First-principles data

[HSE06] tetragonal YBi₂O₄I in P4/mmm: computed band gap = 2.17 eV
[r2SCAN+rVV10] tetragonal PbBiO₂Cl in I4mm: magnetic moment = 0.00 μB per atom
[r2SCAN+rVV10] orthorhombic Rb₂PtS₂ in Immm: volume = 25.8 Å³ per atom; vs experiment: volume = 26.33 Å³/atom (diffraction)
[r2SCAN+U] monoclinic ferric oxyhydroxide (FeO(OH)) in P2₁/c: largest atomic moment = 3.99 μB, magnetisation = 0.00 T, lead of parallel spins over the best other order = -168 meV per magnetic atom; vs experiment: FeO(OH) (Pnma): ordered moment = 3.64 μB (for Fe, 64.8 K, neutron powder diffraction); FeO(OH) (goethite, Pnma): saturation magnetisation = 0.0025 T (weak moment from uncompensated spins at vacancies)
[r2SCAN+U] Cs2V5O13 in C2 (remark: the magnetic order is undecided): largest atomic moment = 0.65 μB, magnetisation = 0.03 T, lead of parallel spins over the best other order = 0.0 meV per magnetic atom
[r2SCAN+U] monoclinic Li₂FeO₃ in C2/m: density = 4.03 g/cm³
[r2SCANh] NaNbO3 in R3c: computed least direct gap = 4.19 eV, density = 4.58 g/cm³, energy above competing phases = -51 meV/atom; vs experiment: NaNbO3 (Pbcm): smallest direct gap = 4.45 eV (295 K, spectroscopic ellipsometry); NaNbO3 (orthorhombic, Pbcm): density = 4.55 g/cm³
[r2SCAN] hexagonal AcPt₂Tl in P6₃/mmc: magnetic moment = 0.00 μB per atom
[r2SCAN] orthorhombic TcO(SO₄) in Cmc2₁: formation energy = -1.45 eV per atom
[r2SCAN] triclinic CsTaB₂O₆ in P1̄: shear modulus = 23 GPa, Young's modulus = 56 GPa
[r2SCAN] tetragonal NaCuTe in P4/nmm: electronic permittivity by r2SCAN = 7.49
[optB86b-vdW] triclinic TeOBrCl₃ in P1: volume = 27.0 Å³ per atom
[r2SCAN+U] triclinic Fe₂AlVO₆ in P1: largest atomic moment = 3.85 μB, magnetisation = 0.00 T, lead of parallel spins over the best other order = -31 meV per magnetic atom
[HSE06] orthorhombic RbLaHf₂O₆ in Pmc2₁: computed band gap = 5.39 eV
[r2SCAN+U] orthorhombic RaBaFeWO₆ in Cccm: volume = 13.9 Å³ per atom
[GW (G0W0@r2SCAN)] orthorhombic Lu₃TaO₇ in C222₁: computed band gap = 5.62 eV
[r2SCAN] GdAgSn2 in P4/mmm: density = 8.79 g/cm³, energy above competing phases = 50 meV/atom, cohesive energy = 3.78 eV/atom, states at Fermi level = 0.39 per eV per atom
[r2SCAN+rVV10] tetragonal Cs₂GdInSe₄ in I4̄2m: magnetic moment = 0.88 μB per atom
[PBE] orthorhombic NbMnAs in Pnma: magnetic moment = 0.00 μB per atom
[r2SCAN+D4] C4H6S4 in P-1: volume = 13.1 Å³ per atom
[r2SCAN+rVV10] tetragonal RaPbF₄ in P4/nmm: computed band gap of a free layer = 5.18 eV
[HSEsol] monoclinic Rb₂CuSb in C2/m: formation energy = -0.31 eV per atom
[r2SCAN+rVV10] orthorhombic FeWCl₇ in Ama2: computed least direct gap = 0.17 eV
[r2SCAN+D4] cubic selenium tetrachloride (SeCl₄) in I4̄3m: density = 2.67 g/cm³, energy above competing phases = -226 meV/atom; vs experiment: SeCl4 (C2/c): density = 2.63 g/cm³